First-principles data

wurtzite SiGe (P63mc) by mBEEF -> volume 21.0 Å³/atom
Ti3Pd (Pm-3n) by N12 -> density of states within about 0.2 eV of the Fermi level 1.383 states/eV per atom
orthorhombic CsPbBr3 (#62), +1.2% uniaxial strain along [100] by r²SCAN -> energy relative to the unstrained cell 0.200 meV/atom, uniaxial stress, positive in tension 0.134 GPa
HfNbAg (#129) by PBEsol -> elastic constant C33 202.4 GPa, elastic constant C44 63.59 GPa, Drude plasma energy (mean over directions) 5.015 eV, Drude plasma energy (in the basal plane) 5.531 eV, Drude plasma energy (along c) 3.777 eV, resistivity times mean free path, ρλ (mean over directions) 9.432 10⁻¹⁶ Ω m²
CuAlTe2 (#160), +4.5% uniaxial strain along [1-100], other dimensions held by r²SCAN (remark: without LO-TO splitting) -> highest zone-center phonon 356 cm-1
CaCuPtSi2 (#119), +1.2% biaxial strain in the (001) plane by r²SCAN -> density of states within about 0.2 eV of the Fermi level 0.412 states/eV per atom, energy relative to the unstrained cell 2.381 meV/atom, mean in-plane stress, positive in tension 1.913 GPa
Cu3NbSe3Te (#160) by PBEsol -> volume 22.6 Å³/atom
V3AuCu (#107) by PBEsol -> resistivity at 300 K 43.9 μΩ cm
CsBiO2 (#15) by WC (remark: doubtful: it includes the strain energy of another functional's geometry) -> formation energy -1.32 eV/atom
Ti2TaNbCu8 (C2/m) by GAM -> volume 14.0 Å³/atom
TaZr2MoP4 (#25) by r2SCAN+D3(BJ)-ATM -> calculated band gap 0.00 eV
half-Heusler TiPtGe, +1.5% biaxial strain in the (110) plane by PBEsol -> lowest optical phonon at the zone centre (negative if imaginary) 188.6 cm⁻¹, mean electronic relative permittivity 19.58, long-wavelength refractive index (mean over directions) 4.425
Cu3TaS3Te (#160) by BEEF-vdW -> hole mass (harmonic mean over directions) 0.680 m_e
Ta4Si3Ge (#12) by PBEsol -> bulk modulus 178 GPa
Cu2CdSiSeTe3 (Cm) by LDA -> formation energy -0.17 eV/atom
Sc2CoIn (P4/mmm) by HSE06 -> lowest optical phonon at the zone centre (negative if imaginary) 121.8 cm⁻¹
Cs6OTe2 (#164) by PBEsol -> shear modulus (Hill average) 7.46 GPa, Young's modulus (Hill average) 19.06 GPa, elastic constant C11 28.20 GPa, elastic constant C12 8.51 GPa, elastic constant C13 8.31 GPa
Ni3Sn (#194), +0.8% biaxial strain in the (10-10) plane by r²SCAN -> lattice constant c 4.242 Å, density 9.675 g/cm³, mean distance to the nearest neighbour 2.533 Å, shortest distance from Sn to its first shell of neighbours 2.615 Å, longest distance from Sn to its first shell of neighbours 2.646 Å, strain normal to the (10-10) plane -0.658 % [observed: unstrained Ni3Sn (LT, P63/mmc): c = 4.249 Å (XRD)]
CsKNa2Se2 (#99) by HSE06 -> formation energy -1.19 eV/atom
cubic perovskite SrFeO3 (#221), +1.5% biaxial strain in the (110) plane by HSE06 -> magnetic moment 0.80 μB/atom [observed: unstrained SrFeO3 (Pm-3m): saturation moment per atom 0.7 μB (in a saturating field, 4 K, pulsed-field magnetization along [111])]
CdSnS2 (#123) by PET-OMAD-S (machine-learned potential) -> formation energy -0.49 eV/atom
SrBi2O6 (#162) by PBEsol -> volume 16.0 Å³/atom [observed: volume 15.77 Å³/atom (diffraction)]
Ba2NiTeO6 (#225) by r²SCAN (remark: not the ground state) -> magnetic moment 0.20 μB/atom
Al6GaN3As4 (#160) by rVV10 -> volume 17.8 Å³/atom
InGaBAs3 (#44) by LMBJ -> hole mass (harmonic mean over directions) 0.175 m_e
VNbWC3 (#107), +1% uniaxial strain along [100] by PBEsol -> density of states within about 0.2 eV of the Fermi level 0.481 states/eV per atom, energy relative to the unstrained cell 1.411 meV/atom, uniaxial stress, positive in tension 4.526 GPa
Ti8PbGe3 (#44), at 7.5 GPa by r²SCAN -> volume 15.6 Å³/atom
KRhSe2 (R-3m) by HSE06 -> calculated band gap 1.82 eV
Pb4GeTe5 (#139) by r²SCAN -> calculated smallest direct gap 0.973 eV
Hf2TaC3 (#164) by PBEsol (remark: without LO-TO splitting) -> highest zone-center phonon 659 cm-1
FrLi3S2 (#164), -2% biaxial strain in the (10-10) plane by DD-PBE0 -> calculated band gap 4.85 eV
B3 BeS by r²SCAN -> mean lattice thermal conductivity at 300 K 149.7 W/(m K), mean lattice thermal conductivity at 300 K with a single isotope of each element 162.3 W/(m K)